Simulation summary

| crystal | symmetry | case | functional | remark | result | experiment |
|---|---|---|---|---|---|---|
| Pb₂MnO₄ | P4̄2₁c, No. 114 | - | HSEsol | - | volume 14.7 Å^3/atom | volume = 14.98 Å³/atom (diffraction) |
| half-Heusler HfCoSb | - | - | DFT-PBE | - | bulk modulus B 141 GPa | - |
| wurtzite cuprous hydride | - | - | PBE+D3 | - | volume 7.7 Å^3/atom | volume = 8.36 Å³/atom (diffraction) |
| Ruddlesden–Popper Sr3Ti2O7 | I4/mmm | - | B3LYP | - | theoretical direct band gap 4.01 eV | - |
| barium zinc fluoride | Cmc2₁, No. 36 | - | PBE0 | - | lattice parameter a 4.185 Å; lattice parameter b 14.779 Å; c-axis lattice parameter 5.897 Å | a = 4.191, b = 14.528, c = 5.837 Å (100 K, diffraction, on the paper's own axes) |
| trizinc diarsenide | P4₂/nmc, No. 137 | - | vdW-DF2 | - | lattice parameter a 8.778 Å; c-axis lattice parameter 12.624 Å | a = 8.32, c = 11.76 Å (Zn3P2 type) |
| Nd₃Ga₃Ge₂O₁₀S₃ | P6̄2c, No. 190 | - | HSEsol | - | volume 14.9 Å^3/atom | - |
| MnGeAs2 | I-42d | - | DFT-HSE06 | - | theoretical band gap 1.74 eV | - |
| Ti₂GaN MAX phase | - | - | RPBE | - | bulk modulus B 148 GPa | bulk modulus = 189 GPa (anvil cell compression) |
| α-MoSi2 | I4/mmm | - | B3LYP | - | volume 13.8 Å^3/atom | volume = 13.42 Å³/atom (diffraction) |
| cubic Laves phase ScIr₂ | - | - | DFT-r2SCAN | - | lattice parameter a 7.359 Å | a = 7.348 Å (C15) |
| L12 Fe3Pt | Pm-3m | - | BEEF-vdW | - | lattice parameter a 3.768 Å | a = 3.73 Å (L1_2 cubic) |
| LaTi₂Al₂₀ | Fd3̄m, No. 227 | - | LAK | - | formation energy from the elements -0.23 eV/atom | - |
| rock-salt europium monosulfide | - | - | DFT-PBEsol | without LO-TO splitting | highest-frequency Γ mode without LO–TO splitting 221 cm-1 | zone-centre TO phonon = 178 cm⁻¹ (300 K) |
| tricesium arsenide | P6₃cm, No. 185 | geometry from r2SCAN plus rVV10 nonlocal correlation | LC-ωPBE | - | theoretical band gap 4.70 eV | - |
| γ-Si3N4 | Fd-3m | - | r2SCANh | - | lattice parameter a 7.710 Å | a = 7.738 Å (spinel-type high-pressure modification) |